{"formula": "Pt3CoFe4", "sg": "No. 139", "case": "(100) face, 9.4 Å slab", "xc": "HSE", "remark": "doubtful: the cells may be in different spin or electronic states, so their differences needn't come from the stated change", "work function φ [eV]": 4.49}
{"formula": "AgPd", "sg": "No. 187", "case": "(11-20) face, 4.2 Å slab", "xc": "BLYP", "work function φ [eV]": 4.32}
{"formula": "Pu", "sg": "Fddd", "case": "(110) surface, 10.3 Å film", "xc": "r²SCAN", "work function φ [eV]": 3.41}
{"formula": "SnScTe", "sg": "No. 129", "case": "(101) face, 11.1 Å slab", "xc": "GGA-PBEsol", "work function φ [eV]": 4.68}
{"formula": "NiIr4Ru4", "sg": "No. 139", "case": "(100) face, 8.0 Å slab", "xc": "GGA-PBEsol", "work function φ [eV]": 4.74}
{"formula": "La6AlSb2", "case": "(10-10) film, about 7 Å thick (on the ordered crystal's own axes)", "xc": "r²SCAN", "work function φ [eV]": 2.64}
{"formula": "MgYPt2", "sg": "P4/mmm", "case": "(110) surface, 7.3 Å film", "xc": "r²SCAN", "work function φ [eV]": 3.79}
{"formula": "germanium monosulfide", "sg": "No. 156", "case": "freestanding sheet, thickness of 5 layers", "xc": "LDA", "remark": "doubtful", "work function φ [eV]": 5.70, "experiment": "GeS (Pnma): work function 5.32 eV (photoemission)"}
{"formula": "YNi2Ge", "case": "(10-10) film, about 10 Å thick (on the ordered crystal's own axes), with Au for the outermost Ni", "xc": "LDA", "work function φ [eV]": 3.66}
{"formula": "Al5CoTaTi3", "sg": "No. 99", "case": "(110) face, 5.9 Å slab", "xc": "HSE", "remark": "doubtful: the cells may be in different spin or electronic states, so their differences needn't come from the stated change", "work function φ [eV]": 4.16}
{"formula": "In5Ag2Sr", "sg": "No. 71", "case": "(010) face, 12.2 Å slab", "xc": "r²SCAN", "work function φ [eV]": 4.06}
{"formula": "Ta2CN", "sg": "No. 36", "case": "(110) face, 4.1 Å slab", "xc": "rev-vdW-DF2", "work function φ [eV]": 3.31}
{"formula": "Ga3Ta5", "sg": "No. 140", "case": "(101) face, 11.3 Å slab", "xc": "rev-vdW-DF2", "work function φ [eV]": 4.45}
{"formula": "Zn3Zr2Hf", "sg": "No. 123", "case": "(101) face, 12.4 Å slab", "xc": "mBEEF", "work function φ [eV]": 3.91}
{"formula": "Au5Ba", "sg": "No. 191", "case": "(10-10) face, 4.0 Å slab", "xc": "HSE", "work function φ [eV]": 4.63}
{"formula": "Nb4Ti", "sg": "No. 12", "case": "(001) face, 8.3 Å slab", "xc": "N12", "work function φ [eV]": 3.30}
{"formula": "Zr2ScMg", "sg": "No. 99", "case": "(110) face, 6.7 Å slab", "xc": "HSE03", "work function φ [eV]": 3.48}
{"formula": "La2CaTe3", "sg": "No. 164", "case": "(10-10) face, 11.7 Å slab", "xc": "r²SCAN", "work function φ [eV]": 3.18}
{"formula": "Ga2Rh2Y", "sg": "No. 129", "case": "(100) face, 8.4 Å slab", "xc": "r2SCAN+SOC", "work function φ [eV]": 4.01}
{"formula": "Pd2Sc3Mg", "sg": "No. 123", "case": "(110) face, 11.9 Å slab", "xc": "GGA-PBEsol", "work function φ [eV]": 3.67}
{"formula": "B1 chromium nitride", "case": "(001) face, 6.1 Å slab", "xc": "r2SCAN+rVV10", "remark": "not the ground state", "work function φ [eV]": 3.97}
{"formula": "Pd3Te2", "sg": "R32", "case": "(0001) surface, 5.3 Å film", "xc": "HSE", "work function φ [eV]": 4.73}
{"formula": "RhSbS3", "case": "Sn substituting for Rh in a sheet, 1 in 8", "xc": "optB86b-vdW", "remark": "doubtful", "work function φ [eV]": 5.14}
{"formula": "Lu2Pt", "sg": "Pnma", "case": "(001) surface, 12.7 Å film", "xc": "r2SCAN+SOC", "work function φ [eV]": 3.00}